crystal, symmetry, system, theory, mean atomic volume [A^3/atom], observed
BiAsO4, I41/a, -1% biaxial strain in the (001) plane, PET-MAD-S 1.6+D3(BJ) (machine-learned potential), 12.4, unstrained BiAsO4 (I41/a): volume 12.58 Å³/atom (diffraction)
BaAu2, #191, -, PET-MAD-S 1.6 (machine-learned potential), 28.2, volume 27.44 Å³/atom (diffraction)